First-principles data

In experiments on La2Zr2O7 (Fd-3m), the bulk modulus is 168 GPa (powder, synchrotron XRD in a diamond anvil cell). When La2Zr2O7 in Fd-3m is calculated with optB88-vdW, the B0 is 163 GPa. When Rh3Th in Pm-3m, no. 221 is calculated with BEEF-vdW, the magnetic moment is 0.00 μB per atom.